[optB86b-vdW] δ′-NbN (P63/mmc), at 1.5 GPa: V/N = 10.9 A^3/atom; vs lab value: NbN (P63/mmc) at ambient pressure: volume = 10.55 Å³/atom (diffraction)
[r2SCAN+D3(BJ)] WHfS2Te2 (P-3m1), biaxially strained by -1.5% in the (0001) plane, cell otherwise fixed: nearest-neighbor distance averaged over all atoms = 2.667 angstrom, minimum first-shell distance around Hf = 2.906 angstrom, longest Hf bond length in the first coordination shell = 2.906 angstrom
[MACE-MPA-0 (machine-learned potential)] intermetallic Ta4RhSn (I422): bulk modulus B = 225 GPa
[TM] Sn2GePb (I-42d), +1.5% uniaxial strain along [001], other dimensions held: density of states within about 0.2 eV of the Fermi energy = 0.109 states/eV per atom
[vdW-DF3-opt1] WPt4Ir3 (I4/mmm) (remark: doubtful: it includes the strain energy of another functional's geometry): formation enthalpy = -0.06 eV/atom
[PBEsol] RbCdSbCl6 (P312), +2.4% isotropic strain within the (0001) plane: V/N = 32.5 A^3/atom
[r²SCAN] Fe14CoNi (I4/mmm), +2% biaxial strain in the (001) plane, other dimensions held: magnetic moment = 2.47 μ_B/atom
[MVS] lead tantalum titanium oxide (Pb3TaTi2O9) (P-3m1): density of states within about 0.4 eV of the Fermi energy = 0.241 states/eV per atom
[LDA] intermetallic Au8Ag (I4/mmm): density of states within about 0.2 eV of the Fermi energy = 0.247 states/eV per atom
[rVV10] C8H10 (Pbca), -3% biaxial strain in the (100) plane (remark: without LO-TO splitting): highest optical phonon frequency at Γ = 3338 cm-1
[SevenNet-0 (machine-learned potential)] Rb2O (R-3m): formation enthalpy = -0.96 eV/atom; vs lab value: Rb2O (Fm-3m): formation enthalpy = -82.9 kcal/mol (298 K)
[LDA] SnPt2S3Se3 (P3m1) (remark: doubtful: it includes the strain energy of another functional's geometry): formation enthalpy = -0.42 eV/atom
[SOGGA] Pb2GeMgTe4 (Cmmm): V/N = 29.5 A^3/atom
[PET-OMat-S (machine-learned potential)] barium vanadium manganese phosphide (BaVMnP2) (I-4m2): lowest optical-branch frequency at the BZ center (negative for an imaginary mode) = 95.11 cm-1
[LDA] cobalt selenide (Co2Se) (Cmcm), at the lattice parameters of Co2Te: density of states within about 0.2 eV of the Fermi energy = 0.915 states/eV per atom, spin polarisation near the Fermi level = 19.50 %, largest single-site spin moment (m_max) = 1.228 μ_B
[PBEsol] intermetallic CaScIrPt (Amm2) (remark: doubtful): mass density = 10.38 g/cm3